Simulation summary

tetragonal CaMoO4 [I4_1/a, #88], (001) surface plane, 8.3 Å thick | r2SCAN | electron affinity 4.0 eV
HfTiN2Cl2 [P21/m], sheet, 2 layers | MACE-MPA-0+D3(BJ) (machine-learned potential) | cleavage energy 0.3 J/m2
tetragonal BeZnO2 [I-42d, #122], (110) surface plane, 7.6 Å thick | PBE | ionization energy 6.2 eV
tetragonal BaCdPF [P4/nmm, #129], (100) surface plane, 8.7 Å thick | r2SCAN | electron affinity 2.3 eV
GeSi3O8 [C2], Al substituting for Si (site 2 of 2), 1 in 6 | PBEsol | lattice constant a 7.251 Å | lattice constant b 7.244 Å | lattice constant c 7.057 Å | mean distance from the doped site to its 4 nearest neighbours 1.737 Å | change in volume per atom 4.611 %
monoclinic GaAlO3, (100) surface plane, 5.8 Å thick | RPBE | ionization energy 6.6 eV
MgCdF4 [Cmmm], (100) surface, 10.4 Å film | PBEsol | mean distance to the nearest neighbour 2.029 Å | distance between the film's outermost nuclei 9.904 Å | shortest distance between two atoms 1.922 Å
SnSSe [P3m1], sheet, 2 layers | BLYP+D3 | calculated smallest direct gap 1.065 eV
β-Zr2N2S | PBEsol | lattice constant a 3.594 Å | lattice constant c 12.71 Å; vs experimental value: a = 3.611, c = 12.818 Å (diffraction)
SnCa3Hf4O12 [Im-3] | SevenNet-l3i5 (machine-learned potential) | shear modulus (Hill average) 83.29 GPa | Young's modulus (Hill average) 214.3 GPa | elastic constant C11 287.1 GPa | elastic constant C12 107.1 GPa | elastic constant C44 79.10 GPa | highest zone-centre vibration of the computed cell 739.8 cm⁻¹
monoclinic TiS3 [P2_1/m, #11] | r2SCAN+D3(BJ) | calculated band gap 0.5 eV; vs experimental value: optical gap 1.07 eV (at an unstated temperature, from the photocurrent's spectrum, on interconnected ribbons)
tetragonal Cs2SnBr2I4 [I4/mmm, #139], (101) surface plane, 6.8 Å thick | PBE | mean distance to the nearest neighbour 3.014 Å | distance between the film's outermost nuclei 3.499 Å | shortest distance between two atoms 2.690 Å
trigonal Pt2Al3 [P-3m1, #164] | vdW-DF-cx | density of states within about 0.2 eV of the Fermi level 0.172 states/eV per atom
rock-salt ZnO [Fm-3m], (110) surface, 10.7 Å film | PW91 | calculated band gap 0.0 eV; vs experimental value: bulk ZnO (P63mc): band gap 3.37 eV (powder, 10 K, photoluminescence)
2H-WS2 [P63/mmc], sheet, 1 layer | r2SCAN | calculated band gap 2.0 eV; vs experimental value: WS2 (P63/mmc): band gap 2.19 eV (film, 2 layers, UPS and inverse photoemission)
trigonal Al3P2As [P3m1, #156] | PBEsol | energy of formation -0.5 eV/atom